Simulation summary

MACE-MPA-0 (machine-learned potential) predicts that Al<sub>3</sub>CoNiPt (P4mm, No. 99) has a lowest optical phonon at the zone centre (negative if imaginary) of 78.77 cm⁻¹.
r²SCAN predicts that InSc<sub>7</sub>N<sub>8</sub> (Cmmm, No. 65) has a mean electron mass of 0.31 m_e.
PET-OMat-S (machine-learned potential) gives Ga7N3Sb4 (R3) a lowest optical phonon at the zone centre (negative if imaginary) of 62.70 cm⁻¹.
rigid-ion Morse (force field) gives Sn<sub>2</sub>TiSrBa<sub>2</sub>O<sub>9</sub> (P-3m1, No. 164) (remark: doubtful: the cell and its end members may not have kept one structure) an energy of mixing from Ba3TiSn2O9 and Sr3TiSn2O9 in the P-3m1 structure of 2.841 meV/atom.
PET-OMAD-S (machine-learned potential) predicts that TaNa<sub>3</sub>S<sub>2</sub>Se<sub>2</sub> (Fmm2, No. 42) has a bulk modulus of 24 GPa.
MS1 gives CdCu<sub>2</sub>GeS<sub>2</sub>Se<sub>2</sub> (Fmm2, No. 42) a hole mass (harmonic mean over directions) of 0.452 m_e.
GGA-PBEsol predicts that 8H-ZnS (P6<sub>3</sub>mc, No. 186) (3 GPa) has a lowest optical phonon at the zone centre (negative if imaginary) of 32.51 cm⁻¹, a mean lattice thermal conductivity at 300 K of 30.91 W/(m K), a lattice thermal conductivity across the c axis at 300 K of 32.47 W/(m K), a lattice thermal conductivity along the c axis at 300 K of 27.77 W/(m K) and a mean lattice thermal conductivity at 300 K with a single isotope of each element of 35.36 W/(m K). Experiment gives ZnS (F-43m) at ambient pressure a thermal conductivity of 27 W/(m K) (300 K). Experiment gives ZnS (wurtzite, P63mc) at ambient pressure a thermal conductivity of 27 W/(m K) (in the basal plane). Experiment gives ZnS (zincblende, F-43m) at ambient pressure a thermal conductivity of 26.4 W/(m K) (273 K, natural mineral).
r²SCAN gives PdSn<sub>3</sub>Ba (I4mm, No. 107) a resistivity times mean free path, ρλ (along c) of 26.06 10⁻¹⁶ Ω m².
DFT-LDA predicts that α-GeTe (uniaxial strain ε = +1% along [1-100]) has an energy relative to the unstrained cell of 0.633 meV/atom and a uniaxial stress, positive in tension of 0.765 GPa.
PET-MAD-S 1.6 (machine-learned potential) predicts that PtIrScMg (F-43m, No. 216) has a volume of 16.0 Å³/atom.
GGA-PBEsol gives CaBiO2I (I4mm) (on the lattice of PbBiO2I) an onset of strong absorption (10 per μm) of 2.874 eV, a reflectance at 589 nm of 22.75 %, a refractive index at 589 nm of 2.823, an extinction coefficient at 589 nm of 0.031, a refractive index at 193 nm of 1.723 and an extinction coefficient at 193 nm of 1.639.
HSE gives NiRu<sub>2</sub>Mo (P-6m2, No. 187) (4.5 GPa) a computed band gap of 0.00 eV.
GGA-PBEsol gives TiAg<sub>4</sub>GeS<sub>6</sub> (P1, No. 1) a shear modulus (Hill average) of 12.50 GPa, a Young's modulus (Hill average) of 34.99 GPa, a highest zone-centre vibration of the computed cell of 444.7 cm⁻¹, an energy of mixing from Ag2GeS3 and Ag2TiS3 in the Cc structure of -4.784 meV/atom, a Poisson's ratio (Hill average) of 0.399 and a longitudinal speed of sound in a polycrystal of 3.943 km/s.
GGA-PBEsol gives Al<sub>4</sub>CdP<sub>4</sub>Te (R3m, No. 160) (uniaxial strain ε = +1% along [11-20]) a lowest optical phonon at the zone centre (negative if imaginary) of 27.86 cm⁻¹.
SevenNet-l3i5 (machine-learned potential) predicts that PtAl4 (R-3m) (remark: without LO-TO splitting) has a top optical phonon of 383 cm-1.
r²SCAN gives Hf4Nb4ZnIn (Cmmm) a density of states within about 0.4 eV of the Fermi level of 0.884 states/eV per atom, a shear modulus (Hill average) of 52.24 GPa, a Young's modulus (Hill average) of 138.1 GPa, a highest zone-centre vibration of the computed cell of 219.8 cm⁻¹, an energy of mixing from Hf2Nb2In and Hf2Nb2Zn in the I4/mmm structure of 8.438 meV/atom and a Poisson's ratio (Hill average) of 0.322.
r²SCAN predicts that TiSeTe (F-43m, No. 216) (lattice fixed to that of HfSeTe) has a density of states within about 0.4 eV of the Fermi level of 0.481 states/eV per atom.
HSE predicts that CoW<sub>2</sub>Mo (Ama2, No. 40) has a volume of 14.7 Å³/atom.
HSE gives CuCoLaCa (Amm2, No. 38) a lowest optical phonon at the zone centre (negative if imaginary) of 32.48 cm⁻¹.
r2SCAN+D3(BJ) gives SnTi<sub>4</sub>GeAs<sub>2</sub>Te<sub>4</sub> (I-42m, No. 121) (6 GPa) a lattice constant a of 5.362 Å, a lattice constant c of 15.85 Å, a density of 7.601 g/cm³, a mean distance to the nearest neighbour of 2.737 Å, a shortest distance from Ti to its first shell of neighbours of 2.688 Å and a longest distance from Ti to its first shell of neighbours of 2.968 Å.
HSE gives TiZrHfBa<sub>3</sub>O<sub>9</sub> (P3m1, No. 156) (+1% (0001) biaxial strain) a volume of 14.1 Å³/atom.
HSE gives NiCo<sub>2</sub>Ge<sub>2</sub> (R3m, No. 160) (uniaxial strain ε = -0.8% along [11-20]) a volume of 11.6 Å³/atom.
r²SCAN gives IrZrGe (P-6m2, No. 187) a density of 11.75 g/cm³, a mean distance to the nearest neighbour of 2.655 Å, a lattice constant a of 4.350 Å, a lattice constant c of 3.071 Å and a mean distance from the Zr site to its 14 nearest neighbours of 2.962 Å.
r²SCAN gives LiNa<sub>7</sub>S<sub>4</sub> (Pm, No. 6) a mean electron mass of 0.29 m_e.
GGA-PBEsol predicts that VS (Pnma, No. 62) (+1% (001) biaxial strain) has a density of states within about 0.2 eV of the Fermi level of 0.911 states/eV per atom, an energy relative to the unstrained cell of 2.218 meV/atom and a mean in-plane stress, positive in tension of 2.717 GPa.
MACE-MPA-0 (machine-learned potential) predicts that HfCoCuSi2 (I-4m2) has an energy of formation of -0.57 eV/atom.
r²SCAN predicts that Mg2SnSiN4 (I-42m) (at 10 GPa) (remark: without LO-TO splitting) has a top optical phonon of 843 cm-1.
LAK predicts that LaCaS<sub>2</sub> (P4/mmm, No. 123) has a density of states within about 0.2 eV of the Fermi level of 0.315 states/eV per atom and a mean Fermi velocity of 7.173 10⁵ m/s.
GGA-PBEsol predicts that Ba2IrCu (R3m) has an elastic constant C13 of 5.81 GPa, an elastic constant C33 of 23.16 GPa, an elastic constant C44 of 2.07 GPa, a Drude plasma energy (mean over directions) of 2.054 eV, a Drude plasma energy (in the basal plane) of 1.674 eV and a Drude plasma energy (along c) of 2.656 eV.
PET-OMat-S (machine-learned potential) gives Pt<sub>3</sub>Mn<sub>2</sub> (I4/mmm, No. 139) (remark: not the ground state; without LO-TO splitting) a top optical phonon of 245 cm-1.
GGA-PBEsol predicts that Ni2CuIn3 (Cmmm) has a bulk modulus of 111 GPa.
HSEsol+SOC gives Hf2ZrTi3N6 (C2/m) (at 6 GPa) a density of states within about 0.4 eV of the Fermi level of 0.299 states/eV per atom.